Computed values

Crystal & Space group & System & Theory & Theoretical band gap [eV] & experiment \\
\hline
CdClI & P3m1 & - & r2SCAN-L & 2.34 & - \\
Ba2ScO4 & I4/mmm, No. 139 & - & r²SCAN & 0.00 & - \\
SnWS4 & P2/m, No. 10 & - & LDA (VWN) & 0.00 & - \\
ScTaO2 & R3m & on the lattice of ScTaN2 & HSE & 0.00 & - \\
Pb4ZnS3Se2 & R3m & - & HSE & 0.97 & - \\
TiNbMoCu & F-43m & - & r2SCAN+SOC & 0.00 & - \\
CsMg4As3 & P4/mmm & - & DFT-LDA & 1.16 & - \\
NbAuB & P-62m, No. 189 & - & WC & 0.00 & - \\
PdAg5 & Cmmm & +2.4% biaxial strain in the (100) plane, other dimensions held & r²SCAN & 0.00 & - \\
ilmenite-type MgTiO3 & - & - & HISS & 6.10 & band gap = 3.7 eV (298 K) \\
rhombohedral Sb & R-3m & +2.25% shear strain between [1-100] and [0001] & r²SCAN & 0.00 & unstrained Sb (amorphous): band gap = 0.1 eV \\
Au2SnSb & R-3m, No. 166 & -0.75% equibiaxial strain in (11-20) & GGA-PBEsol & 0.00 & - \\
Cd3ZnSe4 & I-42m, No. 121 & - & r2SCAN0 & 2.60 & - \\
Cs3RbN6Br2 & P4, No. 75 & keeping the Cs3RbN6I2 lattice & r²SCAN & 4.39 & - \\
SrCuH4 & I4/mcm & - & SCAN & 0.00 & - \\
SrAgBi & P63/mmc, No. 194 & - & SCAN & 0.00 & - \\
4H-SiC & - & (10-10) plane strained biaxially by +1%, remaining dimensions unchanged & rSCAN & 2.51 & unstrained SiC (4H, P63mc): band gap = 3.2 eV (scanning tunnelling spectroscopy) \\
γ-InSe & R3m & -2.4% uniaxial strain along [11-20] & r2SCAN+D4 & 0.98 & unstrained InSe (R3m): band gap = 1.35 eV (at an unstated temperature, from exciton peaks in transmission) \\
Mg2SiO4 & P-3m1, No. 164 & (0001) plane strained biaxially by +3%, remaining dimensions unchanged & DD-RSH-CAM & 8.75 & unstrained Mg2SiO4 (forsterite, Pnma): band gap = 8.7 eV (300 K, normal-incidence specular reflectance) \\
Y2ZrN3 & C2/m, No. 12 & - & HSEsol & 0.00 & - \\
Mg3STe2 & P-3m1, No. 164 & +2% equibiaxial strain in (10-10) & mTASK & 2.24 & - \\
MgTlF3 & Pm-3m & at 2 GPa & HSE & 5.21 & - \\
Sc6Sn2O & P-3m1 & - & HSE & 0.00 & - \\
InAl2GaAsBi3 & Pm, No. 6 & - & MVS & 0.34 & - \\